Simulation summary

Experiment gives TlCuSe (P4/nmm) a formation enthalpy of -81.37 kJ/mol (298 K, EMF of cells with a Cu+ solid electrolyte). Within vdW-DF3-opt2, TlCuSe (space group P4/nmm) is found to have a heat of formation of -0.23 eV/atom.

HfMoO4(TeO3) (space group P1) was studied in r2SCAN+D4, where its volume per atom equals 17.4 Å^3/atom.

Within r2SCAN+U, orthorhombic Pb2MnWO6 (space group Pnma) is found to have a maximum on-site magnetic moment of 4.19 μB, a magnetization of 0.00 T and a lowest energy among non-FM spin configurations, referenced to FM of -4 meV per magnetic atom.

LaNi2Sn2 (space group I4/mmm) was studied in r2SCAN, where its volume per atom equals 20.3 Å^3/atom.